crystal & symmetry & case & theory & remark & result & measured \\
\hline
Ga3BP4 & P-4m2 & - & DFT-LDA & - & softest optical mode frequency at q = 0 (negative if unstable) 83.99 cm^-1 & - \\
CdAl$_4$Sb$_4$S & R3m & - & DFT-LDA & - & computed electronic band gap 0.5 eV & - \\
NiZrO$_3$ & R$\bar{3}$ & - & GGA-PBEsol & - & computed electronic band gap 1.1 eV & - \\
Ti$_2$GeO$_6$ & P$\bar{3}$1m & - & HSE06+BSE & - & E$_b$ (lowest direct exciton) 0.372 eV; n$_{BSE}$(589 nm) 2.586 & - \\
bcc vanadium metal & - & uniaxial strain ∥ [111]: -1.5% & GGA-PBEsol & - & bulk resistivity × MFP, c direction 3.379 10⁻¹⁶ Ω m²; strain energy per atom 0.536 meV/atom; stress along the uniaxial loading direction (positive for tension) -0.849 GPa & - \\
MgCd$_5$S$_2$Te$_4$ & P3m1 & - & TM & - & average volume per atom 31 Å³/atom & - \\
HfNi$_5$ & Cmmm & +3% (100) biaxial strain & HSE & without LO-TO splitting & maximum zone-center phonon frequency (no LO-TO splitting) 244 cm^-1 & - \\
Be$_3$CdSe$_2$Te$_2$ & R3m & - & PET-MAD-S 1.6 (machine-learned potential) & - & formation energy -0.6 eV/atom & - \\
Zn$_7$S$_5$SeTe & R3m & - & GGA-PBEsol & - & DOS within ~0.4 eV of E$_F$ 0.150 states/eV per atom & - \\
Re$_3$Si$_4$ & I4/mmm & under an applied pressure of 8 GPa & rSCAN & - & DOS within ~0.2 eV of E$_F$ 0.372 states/eV per atom & - \\
TaNi & P4/nmm & - & PET-OMat-S (machine-learned potential) & - & average volume per atom 15 Å³/atom & - \\
CdHg$_2$In$_3$Sb$_3$Te$_3$ & Cm & - & r²SCAN & - & average volume per atom 35 Å³/atom & - \\
gallium sesquiselenide & I4$_1$md & +1.2% (001) biaxial strain & r²SCAN & - & strain perpendicular to the (001) plane -0.561 % & - \\
HgMgSe2 & Pmc21 & +2.4% biaxial strain in the (001) plane & r²SCAN0 & - & computed electronic band gap 2.4 eV & - \\
In$_3$Ga$_2$P$_2$Sb$_3$ & C2 & - & GGA-PBEsol & without LO-TO splitting & maximum zone-center phonon frequency (no LO-TO splitting) 331 cm^-1 & - \\
KAuS & Cmcm & - & r²SCAN & - & formation energy -0.9 eV/atom & - \\
rhombohedral Zn2KBO3Cl2 & R32, rhombohedral & - & r²SCAN+D3(BJ)-ATM & - & softest optical mode frequency at q = 0 (negative if unstable) 40.70 cm^-1; ε$_∞$ (isotropic average) 2.413; directionally averaged long-wavelength refractive index 1.554; extraordinary minus ordinary refractive index -0.004 & - \\
LiTiRhPb & F$\bar{4}$3m & uniaxial strain ∥ [001]: +1% & r²SCAN & - & strain energy per atom 0.408 meV/atom; stress along the uniaxial loading direction (positive for tension) 0.810 GPa & - \\
HfZr$_3$N$_4$ & Pm$\bar{3}$m & - & DFT-LDA & - & DOS within ~0.2 eV of E$_F$ 0.330 states/eV per atom & - \\
Rb3CrO3F3 & R3 & - & GGA-PBEsol & - & softest optical mode frequency at q = 0 (negative if unstable) 60.03 cm^-1 & - \\
body-centered cubic molybdenum & - & - & r²SCAN & - & average volume per atom 16 Å³/atom & volume 15.58 Å³/atom (diffraction) \\
CoIn2 & I4/mcm & - & SevenNet-0 (machine-learned potential) & - & VRH shear modulus G 18.77 GPa; E$_{VRH}$ 50.93 GPa; elastic constant C$_{11}$ 97.33 GPa; elastic constant C$_{12}$ 52.35 GPa; elastic constant C$_{13}$ 44.22 GPa; elastic constant C$_{33}$ 69.25 GPa & - \\
pyrochlore Lu$_2$Zr$_2$O$_7$ & Fd$\bar{3}$m & - & optB88-vdW & doubtful: it includes the strain energy of another functional's geometry & formation energy -3.6 eV/atom & - \\
ZnTeO4 & P2/c & - & HISS & - & softest optical mode frequency at q = 0 (negative if unstable) 111.6 cm^-1 & - \\
Au3NbSeTe3 & R3m & - & r²SCAN+D3(BJ) & - & formation energy -0.3 eV/atom & - \\
Sc$_4$HfCu & P4/mmm & - & vdW-DF2 & - & DOS within ~0.2 eV of E$_F$ 1.497 states/eV per atom & - \\
NaBrF2 & P63/mmc & at 8 GPa & GW (G0W0@r²SCAN) & - & computed electronic band gap 4.8 eV & - \\
nickel monosilicide & Fm$\bar{3}$m & - & HSE & - & DOS within ~0.2 eV of E$_F$ 0.494 states/eV per atom; ⟨v$_F$⟩ 9.692 10⁵ m/s & - \\
BaCu$_4$As$_2$ & Cmmm & +1.2% (100) biaxial strain & r²SCAN & - & average volume per atom 19 Å³/atom & unstrained BaCu4As2 (R-3m): volume 18.09 Å³/atom (diffraction) \\
GaAl3N2Sb2 & P3m1 & - & GGA-PBEsol & - & formation energy -0.3 eV/atom & - \\
YNi$_3$Ag$_2$ & P6/mmm & - & BEEF-vdW & - & average volume per atom 17 Å³/atom & - \\
Mo2Ru & I4/mmm & - & WC+SOC & - & DOS within ~0.2 eV of E$_F$ 1.252 states/eV per atom; ⟨v$_F$⟩ 4.057 10⁵ m/s & - \\